Formula  Space group  System  Method  Remark  Result  measured
α-VIr  Cmmm, No. 65  -  r2SCAN+rVV10  -  V/N 13.5 Å3/atom  volume = 13.67 Å³/atom (diffraction)
Hf2Tl2B  P-3m1  -  r2SCAN  -  V/N 20.4 Å3/atom  -
orthorhombic CeCoC2  Amm2, No. 38  -  r2SCAN  -  V/N 12.7 Å3/atom  -
tetragonal DyPdAuSi2  I-4m2, No. 119  -  r2SCAN  -  ρ 9.91 g/cm^3; energy relative to competing phases -16 meV/atom; DOS at EF 0.29 per eV per atom  -
rhombohedral Ni3B12S8  R-3m, No. 166  -  r2SCAN  -  V/N 12.3 Å3/atom  -
monoclinic zinc metaarsenite (ZnAs2O4)  P2_1/c, No. 14  -  G₀W₀@r2SCAN  -  one-shot GW band gap 5.81 eV  -
ThAs2  P4/nmm  -  r2SCAN  -  E_form -1.21 eV/atom  -
orthorhombic La3BiO4Se3  Amm2, No. 38  -  r2SCAN  -  ρ 6.71 g/cm^3; energy relative to competing phases 25 meV/atom; cohesion energy 5.56 eV/atom  -
L10 CuAu  P4/mmm  no spin  r2SCAN  -  ρ 14.89 g/cm^3; cohesion energy 3.71 eV/atom; DOS at EF 0.28 per eV per atom  CuAu (tetra-auricupride, P4/mmm): density = 15.03 g/cm³
H3C–Si(NH)–O–Si(O)(O)–OCH3 dimer under +1.5% strain  -  -  PBE  -  energy cost of strain and steric crowding 1.15 eV per dimer; ionisation energy I 3.66 eV  -
InAs incorporating 47% GaAs and 10^19.2 beryllium atoms per cm³, grown at 500 °C with anion share 0.8 under a hydrogen pressure of 10^−1 bar and subsequently heat-treated at 400 °C  -  -  HSE (33% exact exchange) defect energies with PBEsol corrections in mass action  -  log₁₀ of the hole density in cm⁻³ 19.20; log10 of the compensating charge density in cm⁻³ 16.56  -
triclinic Ca18CrS19  P-1, No. 2  -  r2SCAN  the magnetic order is undecided  maximum magnetic moment on an individual atom 3.59 μB; saturation magnetisation μ_0M_s 0.05 T; ferromagnetic stabilization energy relative to the lowest competing magnetic order 0.0 meV per magnetic atom  -
rhombohedral LaAlI  R-3m, No. 166  -  r2SCAN  the magnetic order is undecided  maximum magnetic moment on an individual atom 0.06 μB; saturation magnetisation μ_0M_s 0.02 T; magnitude of the spin polarization at the Fermi level 18 %; ferromagnetic stabilization energy relative to the lowest competing magnetic order 1 meV per magnetic atom  -
diamond (C), doped with 10^18.82 cm⁻³ B, grown at 1700 °C with 10^−1 bar of hydrogen, annealed at 700 °C  -  -  Ours   (r2SCAN)  hydrogen from H2 or its compound with the anion, whichever gives it the lower chemical potential; an upper limit  log10 of the compensating charge density in cm⁻³ 12  -
cubic ZrIr2Zn  Fm-3m, No. 225  (110) surface plane  r2SCAN  -  surface energy γ 2.14 J m-2  -
orthorhombic titanium(IV) sulfide (TiS2)  Immm, No. 71  -  PBE  -  calculated energy gap 0.00 eV  TiS2 (1T, P-3m1): band gap = 0.17 eV
tetragonal LaPt2Sn2  P4/nmm, No. 129  (100) surface plane  r2SCAN  -  work function 4.11 eV  -
monoclinic K3Cu8S6  C2/m, No. 12  -  r2SCAN  -  magnetization M 0.00 μ_B/atom  -
WS2, doped with 10^17.3 cm⁻³ Nb, grown at 900 °C with anion share 0  -  -  Ours   (r2SCAN)  -  log₁₀ of the hole density in cm⁻³ 17.03; solute supersaturation Δμ -1.10 eV  -
tetragonal LiMgHf2Al2  P-4m2, No. 115  -  PBE  -  magnetization M 0.00 μ_B/atom  -
TiN/HfO2 (1.8 nm)/SiO2 (0.7 nm) gate stack with 1 Al and 2 Zr in the cap plane, 3 vacancies in the oxygen plane and 4 vacancies in the contact plane  -  -  Ours   (r2SCAN)  -  threshold voltage 0.0998 V; log₁₀ of the leakage current density through the gate stack -3.02 A/cm²; Φm,eff 4.30 eV  -
orthorhombic LaBi2  Cmcm, No. 63  no spin  r2SCAN  -  V/N 32.5 Å3/atom  -
Cd2Sb2O7  Fd-3m  -  r2SCAN  -  magnetization M 0.00 μ_B/atom  -
bcc beryllium  -  -  r2SCAN  -  V/N 7.8 Å3/atom  Be (P63/mmc): volume = 8.11 Å³/atom (diffraction)